compound	space group	case	theory	remark	result	measured
tetragonal NaLi₂AgI₄	I-42m, tetragonal	uniaxially strained by -1.5% along [110]	DFT (r2SCAN)	-	strain energy 0.276 meV/atom; uniaxial stress (+ tensile, − compressive) -0.167 GPa	-
monoclinic Zr₄Sc₂C₃	C2/m, monoclinic	-	PET-OMat-S (machine-learned potential)	-	enthalpy of formation -0.60 eV/atom	-
tetragonal PtS (platinous sulfide)	P4₂/m, tetragonal	+1.5% biaxial strain in (001), no Poisson relaxation	hybrid DFT (HSE06)	-	mean NN distance 2.336 Å; shortest S nearest-neighbour distance 2.320 Å; maximum first-shell S–neighbour separation r_max 2.372 Å	-
zinc-blende ZnSe	F-43m	-3% uniaxial strain along [001]	DFT (LDA)	-	average volume per atom 21.6 Å3/atom	unstrained ZnSe (F-43m): volume 22.55 Å³/atom (diffraction)
orthorhombic Mg₂Cd₂ZnSe₅	Imm2, orthorhombic	-	r2SCAN+rVV10	-	average volume per atom 26.2 Å3/atom	-
ScSi2	Cmcm	on the lattice of ScGe2	SCAN+rVV10	-	density of states within about 0.2 eV of the Fermi energy 0.385 states/eV per atom	-
triclinic Sc₄In₃GaO₁₂	P-1, triclinic	-	hybrid DFT (HSE06)	-	calculated electronic band gap 4.69 eV	-
tetragonal SrRh₂B₂N	I4/mmm, tetragonal	-	AM05	-	average volume per atom 12.3 Å3/atom	-
hexagonal LaIrZn	P-6m2, hexagonal	uniaxially strained by +0.8% along [1-100]	rev-vdW-DF2	without LO-TO splitting	highest phonon wavenumber at q = 0 (without LO–TO splitting) 205 cm⁻¹	-
tetragonal InAs (indium monoarsenide)	P4/nmm, tetragonal	-	HSE06+D3(BJ)	-	calculated electronic band gap 0.00 eV	InAs (zincblende, F-43m): band gap 0.36 eV (300 K, direct)
As2OSeS	P1	-	r2SCAN+D3(BJ)	-	enthalpy of formation -0.49 eV/atom	-
Mn2CoIn	F-43m	-0.5% biaxial strain in the (111) plane	r2SCAN+rVV10	not the ground state	average volume per atom 14.3 Å3/atom	-
MgYSiGe2	P3m1	-	DFT (LDA)	-	density of states within about 0.2 eV of the Fermi energy 0.321 states/eV per atom	-
orthorhombic SrNi₂SiGe	Fmm2, orthorhombic	-	DFT (r2SCAN)	-	density of states within about 0.4 eV of the Fermi energy 0.575 states/eV per atom; highest zone-center phonon frequency of the computed cell 351.5 cm⁻¹; mixing energy relative to SrNi₂Si₂ and SrNi₂Ge₂ in the I4/mmm structure -0.597 meV/atom	-
orthorhombic Ca₅TeSe₄	Immm, orthorhombic	at 1 gigapascals	TPSSh	-	calculated electronic band gap 2.37 eV	-
hexagonal Mg₃BAsO₃	P6₃/mmc, hexagonal	-	DFT-PBEsol	doubtful	mean electronic dielectric constant ε∞ 7.335; long-wavelength index of refraction (isotropic average) 2.708	-